First-principles data

B1 MgS, pressurized to 15 GPa / PBE / incompressibility 131 GPa [observed: MgS (Fm-3m): bulk modulus 78.9 GPa (powder, high-pressure equation of state)]
rock-salt BaSe [Fm-3m, cubic] / PBEsol / incompressibility 40 GPa [observed: bulk modulus 43 GPa (high-pressure x-ray diffraction)]
zinc-blende GeSi / PBEsol / incompressibility 81 GPa
antifluorite K2Se / vdW-DF-C09 / incompressibility 19 GPa